First-principles data

Compound  Symmetry  System  observed  Method  Result
In2Ga2AlP5  R3m  -  -  PBEsol  cell length a 3.971 angstrom; cell parameter along the c axis 48.76 angstrom; ρ$_{calc}$ 4.123 g cm⁻³; mean NN distance 2.390 angstrom; shortest interatomic distance 2.345 angstrom
D011 Al$_{3}$Ni  -  -  a = 6.61 Å (ε, oP16, on the paper's own axes), density 3.957 g/cm³ (X-ray)  PBEsol  cell length a 6.565 angstrom; lattice parameter b 7.319 angstrom; cell parameter along the c axis 4.783 angstrom; ρ$_{calc}$ 4.036 g cm⁻³; mean NN distance 2.429 angstrom; shortest interatomic distance 2.427 angstrom
In  #194  -  In (distorted ccp, I4/mmm): density 7.31 g/cm³  PBEsol  cell length a 3.302 angstrom; cell parameter along the c axis 10.85 angstrom; ρ$_{calc}$ 7.442 g cm⁻³; mean NN distance 3.302 angstrom; shortest interatomic distance 3.302 angstrom
CuAg3Cl4  P-43m  Zn substituting for Cu, 1 in 4  -  PBE  cell length a 5.921 angstrom; average distance from the impurity site to the 4 nearest atoms 2.336 angstrom; volume change per atom 1.681 %
In$_{3}$As$_{2}$Sb  #8  -  -  PBE  cell length a 7.762 angstrom; lattice parameter b 13.45 angstrom; cell parameter along the c axis 4.478 angstrom; ρ$_{calc}$ 5.359 g cm⁻³; mean NN distance 2.709 angstrom; mean interatomic distance between antimony and its 4 nearest neighbouring atoms 2.848 angstrom
CuSr$_{2}$O$_{4}$  #139  -  a = 3.795, c = 12.507 Å (oxygen content 4-δ)  LDA  cell length a 3.791 angstrom; cell parameter along the c axis 12.01 angstrom; ρ$_{calc}$ 5.827 g cm⁻³; mean NN distance 2.042 angstrom; shortest interatomic distance 1.889 angstrom
Sn$_{3}$Si$_{4}$  #160  point defect $\mathrm{Al_{Si}}$ (site 1 of 8), 4.17% Al substitution  -  PBEsol  cell length a 4.137 angstrom; cell parameter along the c axis 73.18 angstrom; average distance from the impurity site to the 4 nearest atoms 2.550 angstrom; volume change per atom 0.574 %
SnPb$_{6}$S$_{7}$  #166  point defect $\mathrm{P_{S}}$ (site 1 of 4), 14.3% P substitution  -  PBE  cell length a 4.178 angstrom; cell parameter along the c axis 73.21 angstrom; average distance from the impurity site to the 6 nearest atoms 2.904 angstrom; volume change per atom -1.516 %
Cs2LiLaCl6  I4/mmm  -  Cs2LiLaCl6 (elpasolite, Fm-3m): density 3.3 g/cm³ (single crystal, Ce-doped)  PBE  cell length a 7.667 angstrom; cell parameter along the c axis 10.84 angstrom; ρ$_{calc}$ 3.255 g cm⁻³; mean NN distance 2.893 angstrom; mean interatomic distance between cesium and its 12 nearest neighbouring atoms 3.833 angstrom
Al$_{3}$Sc$_{4}$N$_{7}$  #166  -  -  r2SCAN  cell length a 3.058 angstrom; cell parameter along the c axis 52.30 angstrom
Si$_{3}$Se$_{2}$O$_{4}$  #5  point defect $\mathrm{Ge_{Si}}$ (4-fold site), sublattice concentration 1/9  -  PBE  cell length a 5.299 angstrom; lattice parameter b 10.50 angstrom; cell parameter along the c axis 5.934 angstrom; average distance from the impurity site to the 2 nearest atoms 1.810 angstrom; volume change per atom 0.922 %
SnGe  P3m1  -  -  PBE  cell length a 4.382 angstrom; cell parameter along the c axis 14.48 angstrom
HfCo$_{2}$Si$_{2}$  #139  point defect $\mathrm{Ge_{Si}}$, sublattice concentration 1/10  -  PBEsol  cell length a 3.697 angstrom; cell parameter along the c axis 9.561 angstrom; average distance from the impurity site to the 5 nearest atoms 2.291 angstrom; volume change per atom 0.785 %
B1 ScN  -  point defect $\mathrm{Zr_{Sc}}$, sublattice concentration 1/16  -  PBE  cell length a 4.514 angstrom; average distance from the impurity site to the 6 nearest atoms 2.242 angstrom; volume change per atom 0.263 %
SnSrP  #129  -  a = 4.345, c = 8.942 Å (NbCrN type)  PBEsol  cell length a 4.325 angstrom; cell parameter along the c axis 8.890 angstrom; ρ$_{calc}$ 4.740 g cm⁻³; mean NN distance 2.644 angstrom; shortest interatomic distance 2.458 angstrom
VMoS$_{2}$Se$_{2}$  #156  -  -  rev-vdW-DF2  cell length a 3.237 angstrom; cell parameter along the c axis 12.42 angstrom
CuAuSn  I4/mmm  -  -  PBE  cell length a 4.169 angstrom; cell parameter along the c axis 12.96 angstrom; ρ$_{calc}$ 11.19 g cm⁻³; mean NN distance 2.714 angstrom; shortest interatomic distance 2.682 angstrom
YNbO4  P21  La substituting for Y, 1 in 4  -  PBEsol  cell length a 5.200 angstrom; lattice parameter b 5.189 angstrom; cell parameter along the c axis 5.353 angstrom; average distance from the impurity site to the 7 nearest atoms 2.414 angstrom; volume change per atom 1.614 %
AlTi$_{3}$N$_{4}$  #156  -  -  PBEsol  cell length a 3.200 angstrom; cell parameter along the c axis 10.41 angstrom; ρ$_{calc}$ 4.076 g cm⁻³; mean NN distance 1.933 angstrom; shortest interatomic distance 1.910 angstrom
ZrMoN2  P-6m2  -  -  PBE  cell length a 3.004 angstrom; cell parameter along the c axis 5.650 angstrom; ρ$_{calc}$ 8.090 g cm⁻³; mean NN distance 2.199 angstrom; shortest interatomic distance 2.159 angstrom
SnSi5  P3m1  -  -  r2SCAN  cell length a 3.976 angstrom; cell parameter along the c axis 9.779 angstrom; ρ$_{calc}$ 3.214 g cm⁻³; mean NN distance 2.386 angstrom; shortest distance between non-H atoms 2.339 angstrom
rock-salt NbC  Fm-3m  -  a = 4.46 Å (fcc), density 7.82 g/cm³ (cubic, theoretical (fully dense))  PBE  cell length a 4.483 angstrom; ρ$_{calc}$ 7.735 g cm⁻³; mean NN distance 2.241 angstrom; mean interatomic distance between carbon and its 6 nearest neighbouring atoms 2.241 angstrom
InN  -  point defect $\mathrm{O_{N}}$, sublattice concentration 1/18  -  r2SCAN  cell length a 3.557 angstrom; cell parameter along the c axis 5.745 angstrom; average distance from the impurity site to the 4 nearest atoms 2.237 angstrom; volume change per atom 0.631 %
WMo  -  (001) film, about 10 Å thick ({211} on the underlying cubic axes)  -  PBEsol  cell length a 2.721 angstrom; lattice parameter b 4.454 angstrom; mean NN distance 2.587 angstrom; thickness t measured between outermost atomic centres 8.600 angstrom
AlGa$_{3}$N$_{3}$As  #156  -  -  PBEsol  cell length a 3.313 angstrom; cell parameter along the c axis 11.32 angstrom
C11b MoGe$_{2}$  -  -  a = 3.313, c = 8.195 Å (β, X-ray diffraction), density 8.91 g/cm³ (β, MoSi2 type, calculated from X-ray cell)  PBEsol  cell length a 3.297 angstrom; cell parameter along the c axis 8.190 angstrom; ρ$_{calc}$ 9.000 g cm⁻³; mean NN distance 2.666 angstrom; shortest interatomic distance 2.658 angstrom
Cs2MnS2  Ibam  P substituting for S, 25% P  -  PBEsol  cell length a 7.154 angstrom; lattice parameter b 13.97 angstrom; cell parameter along the c axis 6.341 angstrom; average distance from the impurity site to the 2 nearest atoms 2.339 angstrom; volume change per atom -0.043 %
WAl12  Im-3  -  a = 7.58 Å (powder diffraction)  PBE  cell length a 7.592 angstrom
Mo$_{3}$NaSe$_{3}$  #176  point defect $\mathrm{Sr_{Na}}$, sublattice concentration 1/4  -  PBE  cell length a 8.825 angstrom; cell parameter along the c axis 4.509 angstrom; average distance from the impurity site to the 12 nearest atoms 3.423 angstrom; volume change per atom -0.470 %
TiSiC2  P3m1  -  -  PBEsol  cell length a 3.187 angstrom; cell parameter along the c axis 15.85 angstrom
GaInPAs  #160  point defect $\mathrm{Si_{Ga}}$, sublattice concentration 1/7  -  PBEsol  cell length a 4.075 angstrom; cell parameter along the c axis 20.09 angstrom; average distance from the impurity site to the 4 nearest atoms 2.364 angstrom; volume change per atom 0.077 %
VNbO4  Imm2  -  -  PBEsol  cell length a 3.946 angstrom; lattice parameter b 6.147 angstrom; cell parameter along the c axis 8.672 angstrom; ρ$_{calc}$ 3.282 g cm⁻³; mean NN distance 1.857 angstrom; shortest interatomic distance 1.809 angstrom